Simulation summary

CoAl$_2$O$_4$ spinel was studied in r2SCAN meta-GGA, where its computed minimum direct band gap equals 2.334 eV. As measured, CoAl2O4 (Fd-3m) has a band gap of 3.9 eV (powder, nanostructure, diffuse reflectance).
c-BP (ε_[111] = -3%, uniaxial) was studied in GW (G₀W₀@PBE), where its computed E$_g$ equals 1.59 eV. In experiments on unstrained BP (adamantine, F-43m), the band gap is 2.0 eV (300 K).
orthorhombic CdZnSeS in Pmm2, orthorhombic (-3% biaxial strain parallel to (001), zero out-of-plane strain) was studied in LDA+U, where its computed E$_g$ equals 1.08 eV. In experiments on Cd0.5Zn0.5S0.5Se0.5 (wurtzite, P63mc), the band gap is 2.45 eV (film, 300 K, optical transmission).
Within PBE+D2, MoSeTe in P3m1 (P3m1 order with 7% unlike pairs) (remark: doubtful: it includes the strain energy of another functional's geometry) is found to have a ΔH$_f$ of -0.42 eV/atom.